First-principles data

Q: What does DD-r2SCANH give for MgBi2O4 [C2/m]?
A: The calculated width of the largest electronic gap close to EF is 4.026 eV and the calculated electronic gap between occupied and empty levels is 4.026 eV.

Q: What does HISS give for a neutral O vacancy (site 2 of 5) in Sn3GeO5 [P21] (36-atom cell)?
A: The calculated width of the largest electronic gap close to EF is 2.370 eV and the calculated electronic gap between occupied and empty levels is 2.370 eV.

Q: What does HSE06 give for a neutral missing O atom (VO) (site 3 of 8) in monoclinic Al₂Mg₃GeO₈ [#8] (28-atom cell)?
A: The calculated width of the largest electronic gap close to EF is 4.135 eV and the calculated electronic gap between occupied and empty levels is 4.135 eV.

Q: What does r2SCAN give for Te substituting for I (6-fold site) in AgHgSI [Pmma] (1 in 8)?
A: The calculated width of the largest electronic gap close to EF is 1.092 eV and the calculated electronic gap between occupied and empty levels is 0.094 eV.

Q: What does GW (G0W0@r2SCAN) give for a Se-on-Te substitution (SeTe) (8-fold site) in orthorhombic SrTe₂ [#62] (6.25% Se)?
A: The calculated width of the largest electronic gap close to EF is 1.056 eV and the calculated electronic gap between occupied and empty levels is 1.056 eV.

Task: estimate the HSE06 result for an As-on-S substitution (AsS) (2-fold site) in triclinic BiAu₅S₄ [#2] (1 in 12).
Answer: calculated width of the largest electronic gap close to EF 0.607 eV and calculated electronic gap between occupied and empty levels 0.000 eV

Measurements on undoped NiMoO4 (monoclinic alpha-NiMoO4, C2/m) find a band gap of 2.35 eV (powder, UV-Vis absorption).
Q: What does r2SCAN give for a Pd-on-Ni substitution (PdNi) (site 2 of 2) in α-nickel molybdate (1 in 4)?
A: The calculated width of the largest electronic gap close to EF is 1.051 eV and the calculated electronic gap between occupied and empty levels is 1.051 eV.

In experiments on undoped ZrBaN2 (P4/nmm), the band gap is 1.97 eV (polycrystal, optical absorption edge).
Q: What does PBEsol give for a C-on-N substitution (CN) in tetragonal ZrBaN₂ [#122] (25% C)?
A: The calculated width of the largest electronic gap close to EF is 1.491 eV and the calculated electronic gap between occupied and empty levels is 0.000 eV.

Task: estimate the B1WC result for a neutral Se antisite on the Sb site (SeSb) (site 2 of 4) in triclinic Bi₂Sb₄Se₄Te₅ [#1] (30-atom cell).
Answer: calculated width of the largest electronic gap close to EF 0.454 eV and calculated electronic gap between occupied and empty levels 0.000 eV

Task: estimate the BEEF-vdW result for KGaPo2 [I4/mcm].
Answer: calculated width of the largest electronic gap close to EF 0.346 eV and calculated electronic gap between occupied and empty levels 0.346 eV

Q: What does GW (G0W0@HSE06) give for orthorhombic Ti₃HfO₈ [#71]?
A: The calculated width of the largest electronic gap close to EF is 3.877 eV and the calculated electronic gap between occupied and empty levels is 3.877 eV.

Task: estimate the HSEsol result for the neutral O interstitial (Oᵢ) in monoclinic Ga₃In₅P₈ [#8] (32-atom cell).
Answer: calculated width of the largest electronic gap close to EF 1.702 eV and calculated electronic gap between occupied and empty levels 1.702 eV

Task: estimate the GW (G0W0@r2SCAN) result for a Cl-on-I substitution (ClI) in monoclinic KHBrI [#6] (1 in 8).
Answer: calculated width of the largest electronic gap close to EF 6.261 eV and calculated electronic gap between occupied and empty levels 6.261 eV

Task: estimate the HSE06 result for a Ga-on-Hg substitution (GaHg) in trigonal HgPo (mercury polonide) [#152] (1 in 12).
Answer: calculated width of the largest electronic gap close to EF 0.212 eV and calculated electronic gap between occupied and empty levels 0.000 eV

In experiments on AgCuS (room-temperature orthorhombic (beta), Cmc21), the band gap is 0.9 eV (optical diffuse reflectance).
Task: estimate the HSE06 result for orthorhombic AgCuS (silver copper sulfide) [#63].
Answer: calculated width of the largest electronic gap close to EF 1.074 eV and calculated electronic gap between occupied and empty levels 1.074 eV

Task: estimate the AK13 result for a Fe-on-Ta substitution (FeTa) in double perovskite strontium aluminum tantalate (1 in 4) (remark: doubtful).
Answer: calculated width of the largest electronic gap close to EF 1.495 eV